DFT results

- SnGe5P6 [Cm], at 1.5 GPa: HSE06+D3(BJ) density of states N(E) averaged over approximately EF ± 0.4 eV 0.046 states/eV per atom
- MnFeAuAl3 [I4/mmm]: AM05 density of states N(E) averaged over approximately EF ± 0.4 eV 0.774 states/eV per atom, spin polarization P close to the Fermi level -49.97 %, maximum local spin moment 1.568 Bohr magnetons
- TaNbMo8 [P-1]: HSE density of states N(E) averaged over approximately EF ± 0.4 eV 0.386 states/eV per atom, highest Gamma-point phonon wavenumber of the calculated cell 276.4 1/cm
- hexagonal NbTi2C2Si [P6_3mc]: rSCAN density of states N(E) averaged over approximately EF ± 0.4 eV 0.305 states/eV per atom
- trigonal V2Ti4CN5 [P3m1]: HSE density of states N(E) averaged over approximately EF ± 0.4 eV 0.315 states/eV per atom
- HfIr3 [Pm-3m]: WC density of states N(E) averaged over approximately EF ± 0.4 eV 0.725 states/eV per atom
- monoclinic NbCa5O6 [C2/m]: r2SCAN+D3(BJ)-ATM (remark: doubtful: a missing or small moment may come from starting with too little spin, or none) density of states N(E) averaged over approximately EF ± 0.4 eV 0.502 states/eV per atom
- monoclinic wolframite-type cupric tungstate [P2/c], (010)-plane biaxial strain: +3%, cell clamped out of plane: DFT-LDA (remark: not the ground state) density of states N(E) averaged over approximately EF ± 0.4 eV 0.307 states/eV per atom, spin polarization P close to the Fermi level -19.76 %, maximum local spin moment 0.513 Bohr magnetons [experiment: unstrained CuWO4 (P-1): ordered moment 0.67 μB (for Cu)]
- orthorhombic TiTaNb2Si2 [Immm]: OFR2 density of states N(E) averaged over approximately EF ± 0.4 eV 0.553 states/eV per atom
- tetragonal iron mononitride [I4/mmm]: r²SCAN density of states N(E) averaged over approximately EF ± 0.4 eV 0.752 states/eV per atom, highest Gamma-point phonon wavenumber of the calculated cell 507.2 1/cm, maximum local spin moment 3.233 Bohr magnetons
- AgCuZn2 [Pmmn]: optB86b-vdW density of states N(E) averaged over approximately EF ± 0.4 eV 0.290 states/eV per atom
- hexagonal NiCo3 [P-6m2]: DFT-LDA density of states N(E) averaged over approximately EF ± 0.4 eV 1.158 states/eV per atom, spin polarization P close to the Fermi level -49.26 %, maximum local spin moment 1.575 Bohr magnetons
- rhombohedral moly disulfide [R-3m]: rVV10 density of states N(E) averaged over approximately EF ± 0.4 eV 0.512 states/eV per atom, highest Gamma-point phonon wavenumber of the calculated cell 378.4 1/cm
- La2CoRhSi6 [Amm2]: r²SCAN density of states N(E) averaged over approximately EF ± 0.4 eV 0.334 states/eV per atom, highest Gamma-point phonon wavenumber of the calculated cell 382.8 1/cm, enthalpy of mixing ΔH_mix from the I4mm end members LaCoSi3 and LaRhSi3 -2.349 meV/atom
- TiNb2Au9 [P-3m1]: GGA-PBEsol (remark: doubtful: two programs disagree under PBEsol) density of states N(E) averaged over approximately EF ± 0.4 eV 1.250 states/eV per atom, maximum local spin moment 1.360 Bohr magnetons
- tetragonal W3CrSb8 [P422]: DFT-LDA (remark: not the ground state) density of states N(E) averaged over approximately EF ± 0.4 eV 0.742 states/eV per atom, spin polarization P close to the Fermi level 2.19 %, maximum local spin moment 2.437 Bohr magnetons
- Ta2Nb4Mo3W3 [I4/mmm]: vdW-DF3-opt2 density of states N(E) averaged over approximately EF ± 0.4 eV 0.728 states/eV per atom, enthalpy of mixing ΔH_mix from the P4/mmm end members TaNb2Mo3 and TaNb2W3 0.201 meV/atom
- orthorhombic Ta4Hf4SiGe3 [Amm2]: DFT-LDA density of states N(E) averaged over approximately EF ± 0.4 eV 0.480 states/eV per atom
- NiTe5 [P2/m]: r²SCAN density of states N(E) averaged over approximately EF ± 0.4 eV 0.434 states/eV per atom, highest Gamma-point phonon wavenumber of the calculated cell 210.4 1/cm
- rhombohedral NbCaO3 [R-3c]: TASK density of states N(E) averaged over approximately EF ± 0.4 eV 0.313 states/eV per atom
- tetragonal Cd2Ca7SrBa2 [I4mm]: HSEsol+SOC density of states N(E) averaged over approximately EF ± 0.4 eV 0.846 states/eV per atom
- monoclinic NiCo2Fe3 [P2/m]: r²SCAN (remark: doubtful: it relaxed to a cell whose proportions differ from the given one's by over 8%) density of states N(E) averaged over approximately EF ± 0.4 eV 0.773 states/eV per atom, spin polarization P close to the Fermi level -65.21 %, maximum local spin moment 3.094 Bohr magnetons
- Co2Pd3Pt3 [Fmmm]: HSE density of states N(E) averaged over approximately EF ± 0.4 eV 0.501 states/eV per atom, spin polarization P close to the Fermi level -37.72 %, highest Gamma-point phonon wavenumber of the calculated cell 240.4 1/cm, maximum local spin moment 2.536 Bohr magnetons
- tetragonal Ga2AuTi [P4/mmm]: GGA-PBEsol density of states N(E) averaged over approximately EF ± 0.4 eV 0.474 states/eV per atom, highest Gamma-point phonon wavenumber of the calculated cell 254.3 1/cm
- trigonal WTi2C2Si [P3m1]: r²SCAN density of states N(E) averaged over approximately EF ± 0.4 eV 0.375 states/eV per atom
- BaSrAu4Ag2Zn4 [C2/m]: DFT-LDA density of states N(E) averaged over approximately EF ± 0.4 eV 0.370 states/eV per atom
- tetragonal CuAgTiZr [P4mm]: HSE density of states N(E) averaged over approximately EF ± 0.4 eV 0.473 states/eV per atom, highest Gamma-point phonon wavenumber of the calculated cell 275.3 1/cm, enthalpy of mixing ΔH_mix from the P4mm end members Ti2AgCu and Zr2AgCu 21.35 meV/atom
- FeIr5 [Cmmm], +2.4% uniaxial strain along [100], other dimensions held: HSE density of states N(E) averaged over approximately EF ± 0.4 eV 0.628 states/eV per atom, maximum local spin moment 3.698 Bohr magnetons, E_strain 12.69 meV/atom, longitudinal stress in uniaxial tension (+) or compression (−) 12.01 GPa
- hexagonal Zn2Ba [P6/mmm]: GGA-PBEsol density of states N(E) averaged over approximately EF ± 0.4 eV 0.822 states/eV per atom, directionally averaged bare plasma frequency 4.728 eV, ħω_p,ab 4.859 eV, ωp ∥ c 4.455 eV, (ρλ)_avg over directions 14.19 10⁻¹⁶ Ω m², ρλ perpendicular to the c-axis 14.66 10⁻¹⁶ Ω m²
- orthorhombic SnCuAg2S4 [Fmm2]: BEEF-vdW density of states N(E) averaged over approximately EF ± 0.4 eV 0.587 states/eV per atom
- monoclinic NiY [P2_1/m]: LAK density of states N(E) averaged over approximately EF ± 0.4 eV 0.716 states/eV per atom
- In2AlGaN3Sb [Pm]: GGA-PBEsol density of states N(E) averaged over approximately EF ± 0.4 eV 0.156 states/eV per atom, Hill shear modulus 39.72 GPa, Young's modulus (Voigt–Reuss–Hill average) 105.6 GPa, highest Gamma-point phonon wavenumber of the calculated cell 716.9 1/cm, enthalpy of mixing ΔH_mix from the Pm end members In2Ga2N3Sb and In2Al2N3Sb 14.17 meV/atom, νH 0.330